Simulation summary

crystal; symmetry; system; theory; average volume per atom [Å³ per atom]; experiment
InBC; No. 187; -; DFT-LDA; 11.7; -
SnGe2O3; No. 123; -; r2SCAN meta-GGA; 13.6; -
Bi2O2Se; No. 139; -; DFT (PBE); 19.1; volume 18.49 Å³/atom (diffraction)
ω-Ta; -; -; EAM (force field); 18.0; Ta (P-421m): volume 18.44 Å³/atom (295 K, diffraction)
B2NAs; P-4m2; -0.5% biaxial strain in the (110) plane; rSCAN; 9.5; -
ordered Mg0.75Cd0.125Zn0.125O; No. 10; biaxial ε_∥ = +1.5%, (010) plane; vdW-DF-C09; 10.3; -
ordered Sn0.25Ge0.75Te; No. 6; -; DFT-LDA; 27.3; -
AgLiCl2; No. 166; -; DFT (PBE); 19.7; -